Ga2GeTe (I-42d, #122) / HSE06+D3 / volume per atom: 25.6 Å³ per atom
Zr5CN4 (I4/m, #87) / r²SCAN / volume per atom: 12.3 Å³ per atom
AlTiPN4 (R3) / HSE / volume per atom: 11.6 Å³ per atom
rubidium fluoride (P63/mmc, #194) / r²SCAN+rVV10 / volume per atom: 21.7 Å³ per atom [experiment: RbF (Fm-3m): volume 22.43 Å³/atom (diffraction)]
Cd2AlAsCl4 (I41/a, #88) / r²SCAN+rVV10 / volume per atom: 26.4 Å³ per atom
LiCaCuAl (F-43m, #216) / GGA-PBEsol / volume per atom: 17.6 Å³ per atom
InTeI (P21/c) / r²SCAN+rVV10 / volume per atom: 39.0 Å³ per atom [experiment: volume 38.96 Å³/atom (diffraction)]
Mn2Ir3Pd2 (I4/mmm, #139) / r²SCAN / volume per atom: 14.3 Å³ per atom
CrMn4Si2 (Ibam, #72) / r²SCAN / volume per atom: 13.4 Å³ per atom
MgHf4Nb6Sn4C8 (P2/m, #10) / r²SCAN / volume per atom: 15.5 Å³ per atom
Cs3Sc2AlF12 (P-1, #2) / r²SCAN / volume per atom: 17.0 Å³ per atom
ThOs2Si (Cmcm, #63) / r²SCAN+rVV10 / volume per atom: 18.9 Å³ per atom
Tl2Ca2O5 (Cmc21) / HSE / volume per atom: 14.1 Å³ per atom
SrSiP2 (I-42d, #122) / HSEsol / volume per atom: 22.3 Å³ per atom
K6Li4Ba5Mg5H30 (R3m, #160) / r²SCAN / volume per atom: 13.9 Å³ per atom
CsRbNi9In11 (R3m, #160) / r²SCAN+rVV10 / volume per atom: 20.9 Å³ per atom